Computed values

Y₂GaN₃ [#8]
functional: PBEsol
density: 5.286 g/cm³
average nearest-neighbor distance: 2.087 Å
a-axis length: 12.33 Å
b lattice parameter: 3.590 Å
lattice parameter c: 8.285 Å
angle β between the conventional lattice vectors a and c: 97.29 deg

In3GaPSb3 [Pmm2], +2.4% uniaxial strain along [001]
functional: PBE
a-axis length: 4.452 Å
b lattice parameter: 4.484 Å
lattice parameter c: 13.01 Å
density: 5.180 g/cm³
average nearest-neighbor distance: 2.730 Å
minimum first-shell coordination distance d_min of In: 2.660 Å

C11Si [Cm]
functional: PBE
lowest zone-centre optic mode frequency (negative when imaginary): 317.8 1/cm

Au₂BrI [#38]
functional: PBE+D3(BJ)
total density of states (TDOS) at EF: 0.082 states/eV per atom
shear modulus (VRH average): 9.00 GPa
modulus of elasticity (Hill average): 24.05 GPa
νH: 0.336

HfZr2GeO8 [P-4m2]
functional: HSE06@PBE
computed direct gap Eg,dir: 2.444 eV

valentinite (Sb₂O₃), (010)-plane biaxial strain: +0.5%
functional: PBEsol
mh* (harmonic average over directions): 0.848 m₀
E(ε) − E(0): 0.152 meV atom⁻¹
mean in-plane stress σ∥ (positive = tensile): 0.384 GPa

MnFeGe [P63/mmc], -0.5% biaxial strain in the (0001) plane
functional: CHGNet 0.3.0 (machine-learned potential)
average volume per atom: 12.4 Å^3/atom

LiAgF₂ [#166]
functional: r2SCAN
mean electronic dielectric constant ε∞: 3.516
long-wavelength refractive index n∞ averaged over polarisation directions: 1.875
signed birefringence (nε − nω): -0.223

CrOCl, two-dimensional crystal
functional: r2SCAN
VBM depth below vacuum: 6.34 eV

B2 RuAl [Pm-3m]
functional: PBEsol
a-axis length: 2.976 Å
density: 8.064 g/cm³
average nearest-neighbor distance: 2.578 Å
minimum first-shell coordination distance d_min of Al: 2.578 Å
longest Al bond length in the first coordination shell: 2.578 Å
experiment: a = 2.992 Å (quoted from Fleischer et al.), density 7.87 g/cm³ (CsCl type (B2), theoretical density)

ZnCo₂Ge [#225], keeping the MnCo₂Ge lattice
functional: PBE
total magnetic moment per atom: 0.07 μ_B/atom

CdZnS₂ [#160]
functional: Stillinger-Weber (force field)
average volume per atom: 22.1 Å^3/atom

gamma-CuBr, (111)-plane biaxial strain: +1%
functional: GFN1-xTB (tight binding)
conduction-band effective mass: 0.33 m₀
experiment: unstrained CuBr (cubic (Td), F-43m): electron mass 0.25 m_e (single crystal)

HfMoSi [#62], shear strain of +2.25% between the [010] and [001] directions
functional: PBEsol
mean density of states in a window of roughly ±0.4 eV centred on EF: 0.432 states/eV per atom
E(ε) − E(0): 3.362 meV atom⁻¹
shear stress τ: 2.974 GPa

beta-SiC, at a pressure of 12 GPa
functional: PET-OMat-S (machine-learned potential)
enthalpy relative to the P63mc phase (form 1): -6.63 meV atom⁻¹

NiZnInAs [#156], keeping the NiZnInSb lattice
functional: LDA
mean density of states in a window of roughly ±0.2 eV centred on EF: 0.480 states/eV per atom
average vF: 6.040 10⁵ m/s